DFT-r2SCAN run on Zn₄SSe₂Te [Cm, monoclinic] finished: E_f = -0.78 eV per atom
DFT-PBEsol run on B2 CoAl [Pm-3m] finished: average DOS within approximately ±0.2 eV of the Fermi level = 0.407 states/eV per atom, Hill shear modulus = 117.7 GPa, aggregate Young's modulus Y (VRH) = 294.1 GPa, elastic stiffness coefficient c11 = 301.4 GPa, elastic stiffness coefficient c12 = 142.1 GPa, elastic stiffness coefficient c44 = 153.0 GPa; vs measured: Young's modulus 300 GPa (B2, 250 K)
SevenNet-0 (machine-learned potential) run on Zr₂SrBaO₆ [P4/mmm, tetragonal], biaxial ε_∥ = -3%, (001) plane finished: V/N = 14.5 A^3/atom
DFT-PBEsol run on CuPt-ordered InGaSb2 [R3m], +2% uniaxial strain along [11-20], other dimensions held finished: lowest zone-centre optic mode frequency (negative when imaginary) = 34.68 cm-1
EAM (force field) run on Ni₉PtFe₂ [P4/mmm, tetragonal], biaxial ε_∥ = +3%, (001) plane finished: V/N = 11.3 A^3/atom
DFT-PBEsol run on hexagonal-diamond germanium [P6₃/mmc, hexagonal], biaxial ε_∥ = +2.4%, (0001) plane (remark: without LO-TO splitting) finished: ω_max(Γ) = 285 cm-1; vs measured: unstrained Ge (4-layer polytype, P63/mmc): highest zone-centre phonon 299 cm⁻¹ (powder, Raman)
DFT-PBE run on Ge2Si3 [R3m] finished: V/N = 21.6 A^3/atom
DFT-PBEsol run on gallium nitride, uniaxial [0001] strain of -1% (remark: doubtful) finished: average strain perpendicular to the loading direction = 0.203 %
PET-OMAD-S+D3(BJ) (machine-learned potential) run on alpha-quartz silica, biaxial ε_∥ = +0.5%, (0001) plane finished: E(ε) − E(0) = 0.155 meV/atom, average in-plane stress (σ_xx + σ_yy)/2 (tensile > 0) = 0.400 GPa
GFN1-xTB (tight binding) run on silicon carbide [P6̄m2, hexagonal], uniaxial [11̄00] strain of -1% (remark: without LO-TO splitting) finished: ω_max(Γ) = 906 cm-1; vs measured: unstrained SiC (3-layer polytype, F-43m): highest zone-centre phonon 795 cm⁻¹ (Raman)
DFT-PBE run on zinc-blende InSb [F-43m], -2% uniaxial strain along [110] finished: ρ = 5.429 g/cc, average nearest-neighbor distance = 2.859 Å, shortest Sb–X distance (X in the first shell) = 2.859 Å, longest Sb–X distance (X = first-shell neighbor) = 2.871 Å, average strain perpendicular to the loading direction = 0.537 %; vs measured: unstrained InSb (F-43m): density 5.77 g/cm³ (300 K)
PET-OMat-S (machine-learned potential) run on FeNi₃ [I4/mmm, tetragonal] finished: V/N = 11.0 A^3/atom; vs measured: FeNi3 (Pm-3m): volume 11.14 Å³/atom (diffraction)
r2SCAN+D3(BJ) run on beta-magnesium chloride [P3̄m1, trigonal], (0001) in-plane biaxial strain of +1.5%, no out-of-plane cell relaxation finished: average nearest-neighbor distance = 2.514 Å, shortest Cl–X distance (X in the first shell) = 2.514 Å, longest Cl–X distance (X = first-shell neighbor) = 2.514 Å
DFT-PBE run on ordered PdGe₀.₅Si₀.₅ [P2₁/m, monoclinic] (remark: doubtful: it includes the strain energy of another functional's geometry) finished: E_f = -0.47 eV per atom
DFT-PBE run on Hf₂CaSrO₆ [Cmmm, orthorhombic] (remark: without LO-TO splitting) finished: ω_max(Γ) = 767 cm-1
PET-OMAD-S (machine-learned potential) run on ordered Si₀.₅Ge₀.₅ [Cc, monoclinic] finished: V/N = 21.2 A^3/atom